Computed values

[PET-OMat-S (machine-learned potential)] Sc2Cr2CSi2 (C2/m): volume per atom = 14 Å³ per atom
[r2SCAN+rVV10] ScNbO4 (C2/m), (110) surface, 7.4 Å film: calculated minimum direct band gap = 4.258 eV; vs experiment: bulk ScNbO4 (monoclinic wolframite-type, P2/c): band gap 4.8 eV (powder, UV-vis diffuse reflectance)
[DFT-LDA] disodium peroxide (NaO) (Immm), (010) surface plane, t_film = 19.4 Å (remark: doubtful: it includes the strain energy of another functional's geometry): γ_surf = 0.6 J/m2
[DFT (PBEsol)] Y3Au2Al7 (R-3m): density of states within about 0.4 eV of the Fermi energy = 0.380 states/eV per atom
[r2SCAN meta-GGA] YScCr2O8 (I-4m2): calculated band gap = 0.0 eV
[r2SCAN meta-GGA] TiWRu3Co3 (P-4m2), Mg substituting for Ti, 1 in 4: density of states within about 0.4 eV of the Fermi energy = 1.084 states/eV per atom
[r2SCAN+SOC] CaPt2AlSi (P4/nmm), (100) surface plane, t_film = 8.3 Å: density of states within about 0.2 eV of the Fermi energy = 0.435 states/eV per atom
[PET-MAD-S 1.6 (machine-learned potential)] Sr4MgIn3 (R-3m): bulk modulus = 28 GPa
[HSE06 hybrid DFT] cadmium(II) sulfide (CdS) (P4_2/mnm): calculated band gap = 2.3 eV; vs experiment: CdS (P63mc): band gap 2.42 eV
[DFT (PBEsol)] RhSn4 (I41/acd): volume per atom = 23 Å³ per atom
[r2SCAN meta-GGA] NbVMo2 (Fm-3m), (110) surface plane, t_film = 6.6 Å: average distance from each atom to its closest neighbor = 2.670 Å, film thickness t from the outermost nuclear positions = 4.455 Å, minimum distance between any two atoms = 2.625 Å
[r2SCAN meta-GGA] ZrNbTi6Si8 (P2/m), neutral Va_Ti (site 3 of 4), supercell of 32 atoms: density of states within about 0.4 eV of the Fermi energy = 0.559 states/eV per atom
[DFT (PBEsol)] In5Ga3As4Sb4 (P1), neutral As-on-Ga antisite (site 2 of 3), 32-atom cell: calculated HOMO-LUMO energy gap ΔEHL = 0.000 eV
[rVV10] In2Ga2P3As (Amm2), Si substituting for In, 1 in 8 (remark: doubtful: it includes the strain energy of another functional's geometry): substitution energy E_sub = 0.8 eV
[r2SCAN+SOC] Ti3VMoC5 (Cm): formation energy from the elements = -0.8 eV atom⁻¹
[DFT (PBEsol)] NaCl-type yttrium monoselenide: volume per atom = 23 Å³ per atom; vs experiment: volume 23.19 Å³/atom (diffraction)
[vdW-DF] TaWS2Te2 (P-6m2), Bi_Te, 1/8 substitution: density of states within about 0.4 eV of the Fermi energy = 0.500 states/eV per atom
[DFT-LDA] Na2CdSiSe4 (I-42m): calculated band gap = 1.8 eV
[r2SCAN meta-GGA] SC16 gallium monoarsenide (Pa-3), Ir_Ga, 1/16 substitution: substitution energy E_sub = 1.6 eV
[HSE06 hybrid DFT] Y2Ir4GeSi3 (P-4m2), neutral Va_Ir (site 1 of 3), supercell of 30 atoms: density of states within about 0.4 eV of the Fermi energy = 0.396 states/eV per atom
[r2SCAN meta-GGA] GaAl4B3N8 (Cm), neutral Va_Al (site 3 of 4), supercell of 48 atoms: mean outward displacement of first-shell atoms from the defect site = 0.129 Å, largest atomic shift in the host crystal = 0.149 Å
[optB88-vdW] Ta13W3 (Amm2), neutral H_i, supercell of 32 atoms: density of states within about 0.4 eV of the Fermi energy = 1.086 states/eV per atom
[HISS] HfTiV2O8, (100) thin film, film thickness ~10 Å, plane indexed on the ordered lattice, Se replacing the outermost O atoms: largest single-site spin moment (m_max) = 1.571 μB
[DFT (PBEsol)] Fe6Co (I4/mmm), (110) surface plane, t_film = 5.9 Å: E_vac − EF = 5.0 eV
[HSE06 hybrid DFT] CoAl2S4 (I4_1/amd), As_S, 1/16 substitution (remark: not the ground state): calculated largest gap near EF = 0.609 eV, calculated HOMO-LUMO energy gap ΔEHL = 0.000 eV, total magnetic moment per cell = 11 μB, largest single-site spin moment (m_max) = 2.566 μB
[r2SCAN meta-GGA] SnGe2Si4 (C2), B substituting for Si (site 2 of 8), 1 in 16: substitution energy E_sub = 1.0 eV
[HSE06 hybrid DFT] Zn3In2Se6 (R3), Br_Se (site 1 of 4), 1/18 substitution (remark: doubtful: it includes the strain energy of another functional's geometry): substitution energy E_sub = 1.3 eV
[PET-OMAD-S (machine-learned potential)] Pd2AuZn6 (P-62m), (10-10) surface plane, t_film = 12.7 Å: γ_surf = 1.3 J/m2
[DFT-LDA] Hf2WTiC4 (R3m), (11-20) surface, 6.3 Å film: density of states within about 0.2 eV of the Fermi energy = 0.399 states/eV per atom
[r2SCAN meta-GGA] Sc2NiAl, (110) thin film, thickness ≈ 9 Å, Mg substituted for the outermost Al: density of states within about 0.2 eV of the Fermi energy = 0.825 states/eV per atom
[r2SCAN meta-GGA] Sr4IrAu (P4/mmm): formation energy from the elements = -0.4 eV atom⁻¹
[MS0] scheelite yttrium orthoniobate, Te_Nb, 1/10 substitution: calculated largest gap near EF = 2.034 eV, calculated HOMO-LUMO energy gap ΔEHL = 0.892 eV; vs experiment: undoped YNbO4 (C2/c): optical gap 4.4 eV (luminescence excitation spectrum)